DFT results

compound  space group  system  functional  remark  result  experiment
CsClF6  R-3, rhombohedral  -1.6% biaxial strain in the (0001) plane  r2SCAN  -  a 7.654 Å; cell length c 7.928 Å; density 3.497 g cm⁻³; nearest-neighbor distance averaged over all atoms 1.955 Å; shortest Cl–neighbor distance in the first coordination shell 1.795 Å; maximum distance from Cl to its first-shell neighbors 1.795 Å  -
SrSnSb2O8  C2/m, monoclinic  -  r2SCAN  doubtful: two programs disagree under PBEsol  a 8.127 Å; ∠(a, c) of the conventional cell 93.55 degrees  -
MgIn2SnAs4  I-42m, tetragonal  at 0.5 GPa  HSE06  -  a 6.083 Å; cell length c 12.03 Å; density 5.016 g cm⁻³; nearest-neighbor distance averaged over all atoms 2.617 Å; shortest Sn–neighbor distance in the first coordination shell 2.611 Å; maximum distance from Sn to its first-shell neighbors 2.611 Å  -
tetragonal monostrontium ruthenate  I4/mcm, tetragonal  +0.5% biaxial strain in the (110) plane  r2SCAN  -  a 5.520 Å; cell length c 8.016 Å; density 6.436 g cm⁻³; nearest-neighbor distance averaged over all atoms 2.102 Å; shortest O–neighbor distance in the first coordination shell 1.976 Å; maximum distance from O to its first-shell neighbors 2.004 Å  unstrained SrRuO3 (orthorhombic, Pnma): density 6.484 g/cm³
zinc-blende SiGe  F-43m  -  r2SCAN  -  a 5.543 Å; density 3.927 g cm⁻³; nearest-neighbor distance averaged over all atoms 2.400 Å; shortest interatomic distance involving Si 2.400 Å  -
Ga2S2Te  I4_1md, tetragonal  -  r2SCAN  -  a 7.139 Å; cell length c 10.23 Å; density 4.220 g cm⁻³; nearest-neighbor distance averaged over all atoms 2.350 Å; average nearest-neighbor distance around Te (CN = 2) 2.561 Å  -
Sc3AlN4  R-3m, rhombohedral  -  PBEsol  -  a 3.097 Å; cell length c 30.16 Å; density 4.333 g cm⁻³; nearest-neighbor distance averaged over all atoms 2.174 Å  -
Ge3Si5  P-4m2, tetragonal  -  PBEsol  -  a 3.902 Å; cell length c 10.99 Å; density 3.555 g cm⁻³; nearest-neighbor distance averaged over all atoms 2.382 Å; shortest Si–neighbor distance in the first coordination shell 2.363 Å; maximum distance from Si to its first-shell neighbors 2.396 Å  -
Sc2N  P6_3mc, hexagonal  -  r2SCAN  -  a 3.226 Å; cell length c 10.70 Å; density 3.580 g cm⁻³; nearest-neighbor distance averaged over all atoms 2.218 Å; shortest interatomic distance involving Sc 2.204 Å  -
IrAl2  P-62m, hexagonal  -  r2SCAN  -  a 7.104 Å; cell length c 2.973 Å; density 9.440 g cm⁻³; nearest-neighbor distance averaged over all atoms 2.570 Å  -
Sr3CaO4  Cmmm, orthorhombic  -  r2SCAN  -  a 7.180 Å; b-axis lattice constant 10.14 Å; cell length c 3.587 Å; density 4.663 g cm⁻³; nearest-neighbor distance averaged over all atoms 2.512 Å  -
MgZrN2  R-3m  -2% biaxial strain in the (0001) plane  r2SCAN  -  a 3.148 Å; cell length c 15.48 Å; density 5.381 g cm⁻³; nearest-neighbor distance averaged over all atoms 2.216 Å; shortest Mg–neighbor distance in the first coordination shell 2.256 Å; maximum distance from Mg to its first-shell neighbors 2.256 Å  -
TaPt  Pmma, orthorhombic  +1% uniaxial strain along [001]  r2SCAN  -  a 4.630 Å; b-axis lattice constant 2.783 Å; cell length c 5.050 Å; density 19.19 g cm⁻³; nearest-neighbor distance averaged over all atoms 2.783 Å; shortest Ta–neighbor distance in the first coordination shell 2.783 Å  -
AlCu  P21/m  -  r2SCAN  -  a 2.819 Å; b-axis lattice constant 3.990 Å; cell length c 4.930 Å; density 5.651 g cm⁻³; nearest-neighbor distance averaged over all atoms 2.476 Å; ∠(a, c) of the conventional cell 106.4 degrees  AlCu (η, C2/m): density 5.31 g/cm³
ZrSe3 (zirconium triselenide)  P2_1/m, monoclinic  -3% biaxial strain in the (001) plane  r2SCAN+D3(BJ)  -  a 5.265 Å; b-axis lattice constant 3.646 Å; cell length c 9.618 Å; density 5.950 g cm⁻³; nearest-neighbor distance averaged over all atoms 2.535 Å; shortest Zr–neighbor distance in the first coordination shell 2.719 Å  ZrSe3 (monoclinic quasi-1D ZrSe3, P21/m): a = 5.415, b = 3.753 Å (300 K, powder XRD, on the paper's own axes)
Rb2Cd2OSe2  C2/m, monoclinic  -  r2SCAN  -  a 13.21 Å; b-axis lattice constant 4.299 Å; cell length c 7.855 Å; density 4.961 g cm⁻³; nearest-neighbor distance averaged over all atoms 2.523 Å; ∠(a, c) of the conventional cell 121.2 degrees  -
chalcopyrite-type zinc tin diphosphide  -  -  r2SCAN  -  a 5.650 Å; cell length c 11.33 Å; density 4.519 g cm⁻³; nearest-neighbor distance averaged over all atoms 2.415 Å; shortest Zn–neighbor distance in the first coordination shell 2.380 Å; maximum distance from Zn to its first-shell neighbors 2.380 Å  a = 5.65, c = 11.3 Å (chalcopyrite, 298 K), density 4.52 g/cm³ (chalcopyrite, 298 K, X-ray)
Ga2Al3N5  R3m, rhombohedral  -  r2SCAN  -  a 3.127 Å; cell length c 38.31 Å; density 4.458 g cm⁻³; nearest-neighbor distance averaged over all atoms 1.899 Å; shortest N–neighbor distance in the first coordination shell 1.882 Å; maximum distance from N to its first-shell neighbors 1.961 Å  -
TaNbInC  P-6m2, hexagonal  -  r2SCAN  -  a 3.168 Å; cell length c 14.44 Å; density 10.61 g cm⁻³; nearest-neighbor distance averaged over all atoms 2.393 Å  -
AuAgF6  P312, trigonal  -  r2SCAN  -  a 5.134 Å; cell length c 5.143 Å; density 5.924 g cm⁻³  -
MgPdInSn  P3m1, trigonal  -  r2SCAN  -  a 4.410 Å; cell length c 5.450 Å; density 6.591 g cm⁻³; nearest-neighbor distance averaged over all atoms 2.701 Å  -
CaMnCr4Se8  F-43m, cubic  -1% uniaxial strain along [111]  HSE06  -  a 10.88 Å; density 4.822 g cm⁻³; nearest-neighbor distance averaged over all atoms 2.559 Å; shortest Ca–neighbor distance in the first coordination shell 2.701 Å; maximum distance from Ca to its first-shell neighbors 2.705 Å; strain averaged over the two transverse directions 0.325 %  -
SrCa4O5  C2/m, monoclinic  +1.6% biaxial strain in the (001) plane  r2SCAN  -  a 11.61 Å; b-axis lattice constant 3.495 Å; cell length c 8.427 Å; density 3.680 g cm⁻³; nearest-neighbor distance averaged over all atoms 2.384 Å; shortest Ca–neighbor distance in the first coordination shell 2.339 Å  -
wurtzite zinc monosulfide  -  +1.2% uniaxial strain along [11-20]  r2SCAN  -  a 3.802 Å; cell length c 6.230 Å; density 4.115 g cm⁻³; nearest-neighbor distance averaged over all atoms 2.335 Å; shortest S–neighbor distance in the first coordination shell 2.335 Å; maximum distance from S to its first-shell neighbors 2.339 Å  unstrained ZnS (wurtzite 2H, P63mc): density 4.09 g/cm³ (X-ray density); unstrained ZnS (wurtzite, P63mc): a = 3.81, c = 6.26 Å
Ba2LaBiO6  C2/m, monoclinic  -3% uniaxial strain along [010]  HSE06  -  a 10.73 Å; b-axis lattice constant 6.002 Å; cell length c 6.315 Å; density 7.166 g cm⁻³; nearest-neighbor distance averaged over all atoms 2.242 Å; shortest La–neighbor distance in the first coordination shell 2.344 Å  -
Zr3Ti3Ge2As  P-62m, hexagonal  +1% biaxial strain in the (0001) plane  r2SCAN  -  a 7.112 Å; cell length c 3.722 Å; density 6.493 g cm⁻³; nearest-neighbor distance averaged over all atoms 2.698 Å; shortest Ge–neighbor distance in the first coordination shell 2.718 Å; maximum distance from Ge to its first-shell neighbors 2.854 Å  -
BaCa2S3  Immm, orthorhombic  -  r2SCAN  -  a 4.170 Å; b-axis lattice constant 6.039 Å; cell length c 12.66 Å; density 3.268 g cm⁻³; nearest-neighbor distance averaged over all atoms 2.878 Å; average nearest-neighbor distance around S (CN = 6) 2.987 Å  -
Cs2NaInH6  Fm-3m, cubic  at 4.5 GPa  r2SCAN  -  a 8.450 Å; density 4.510 g cm⁻³; nearest-neighbor distance averaged over all atoms 2.183 Å; shortest In–neighbor distance in the first coordination shell 1.937 Å; maximum distance from In to its first-shell neighbors 1.937 Å; dilatation ΔV/V -13.07 %  -
ScBiO3  Cc, monoclinic  +1.5% biaxial strain in the (100) plane  PBEsol  -  a 9.772 Å; b-axis lattice constant 5.869 Å; cell length c 10.16 Å; density 7.287 g cm⁻³; nearest-neighbor distance averaged over all atoms 2.111 Å; shortest Bi–neighbor distance in the first coordination shell 2.193 Å  -
Ba2ReH7  Cm  -1.6% biaxial strain in the (001) plane  r2SCAN  -  a 7.967 Å; b-axis lattice constant 8.557 Å; cell length c 5.753 Å; density 5.490 g cm⁻³; nearest-neighbor distance averaged over all atoms 1.892 Å; shortest Re–neighbor distance in the first coordination shell 1.682 Å  -
zircon-type bismuth vanadium tetraoxide  -  +1.5% uniaxial strain along [001]  r2SCAN  -  a 7.271 Å; cell length c 6.551 Å; density 6.212 g cm⁻³; nearest-neighbor distance averaged over all atoms 1.830 Å; shortest Bi–neighbor distance in the first coordination shell 2.375 Å; maximum distance from Bi to its first-shell neighbors 2.544 Å  unstrained BiVO4 (dreyerite, I41/amd): density 6.25 g/cm³ (X-ray); unstrained BiVO4 (zircon, I41/amd): a = 7.3, c = 6.457 Å
Cd2Br3Cl3  C2  at 1.5 GPa  PBEsol  -  a 10.59 Å; cell length c 7.170 Å; density 4.356 g cm⁻³; nearest-neighbor distance averaged over all atoms 2.465 Å; shortest Cl–neighbor distance in the first coordination shell 2.390 Å; maximum distance from Cl to its first-shell neighbors 2.492 Å  -